We ran DFT (PBE) on BaYbPBr [R3m, no. 160] and found that its volume is 32.1 Å³/atom. When BaCl2 [P-62m, no. 189] is calculated with DFT (PBEsol), the volume is 28.1 Å³/atom. In experiments on BaCl2 (Fm-3m), the volume is 32.95 Å³/atom (diffraction). We ran DFT (PBE) on rock salt PbTe [Fm-3m, no. 225] and found that its volume is 35.2 Å³/atom. Experiment gives PbTe (Fm-3m) a volume of 33.90 Å³/atom (diffraction). When Sb4Se3Te3 [Pm, no. 6] is calculated with PET-OMAD-S+D3(BJ) (machine-learned potential), the volume is 27.1 Å³/atom.